How well do first-principles methods describe YNi4Cd (F-43m)?

Lattice constant a
- calculated, r²SCAN: 6.97 Å
- lab: 7.031 Å (single crystal, 295 K, powder XRD with Si standard)